TaMoGa [I4mm, no. 107]
functional: r²SCAN
atomic volume: 16.2 Å^3/atom

LiAgF2 [R-3m, no. 166]
functional: vdW-DF2
atomic volume: 13.4 Å^3/atom

ScZnGa2 [R-3m, no. 166]
functional: GGA-PBEsol
atomic volume: 17.3 Å^3/atom

InGaP2 [C2/m, no. 12]
functional: MS-B86bl
atomic volume: 18.8 Å^3/atom

InSiTe2S [C2, no. 5]
functional: r2SCAN+D3(BJ)
atomic volume: 28.3 Å^3/atom

Be2SnGeAs4 [I-4, no. 82], +2% (001) biaxial strain
functional: HSE
atomic volume: 21.4 Å^3/atom

AuInS2 [I-42d]
functional: HSEsol+SOC
atomic volume: 23.2 Å^3/atom

In6SbPTe4 [C2/m, no. 12]
functional: SevenNet-l3i5 (machine-learned potential)
atomic volume: 28.7 Å^3/atom

MgHg4S5 [I-4m2, no. 119]
functional: GGA-PBEsol
atomic volume: 24.8 Å^3/atom

Ag2CuZn [P4mm, no. 99]
functional: OFR2
atomic volume: 14.6 Å^3/atom

3C-SiC [F-43m]
functional: AFQMC
atomic volume: 10.4 Å^3/atom
measured: volume = 10.35 Å³/atom (diffraction)

Al4P3Sb [Pmm2, no. 25]
functional: GGA-PBEsol
atomic volume: 22.4 Å^3/atom